Within r²SCAN, W$_{2}$Au$_{10}$Zn$_{3}$Pd in No. 38 (-1% biaxial strain parallel to (001)) is found to have a volume per atom of 16.4 Å^3/atom.
MgCo$_{4}$Ga$_{3}$ in No. 123 was studied in rVV10, where its volume per atom equals 12.4 Å^3/atom.
Within TPSS, Cr3Si-type Nb$_{3}$Sb is found to have a volume per atom of 18.5 Å^3/atom. When it is measured, the volume is 18.24 Å³/atom (diffraction).
Within PBEsol, BaNbS$_{3}$ in No. 221 (+1.5% biaxial strain parallel to (001)) is found to have a volume per atom of 22.9 Å^3/atom.
Within SevenNet-0 (machine-learned potential), ZrRh$_{6}$Al in No. 123 is found to have a volume per atom of 14.9 Å^3/atom.
Sr$_{2}$HfSbO$_{6}$ in No. 14 was studied in r²SCAN, where its volume per atom equals 13.9 Å^3/atom.
BaYTi2O6 in P4/mmm was studied in PBEsol, where its volume per atom equals 11.9 Å^3/atom.
Rh$_{2}$AgGe in No. 225 was studied in PBEsol, where its volume per atom equals 14.3 Å^3/atom.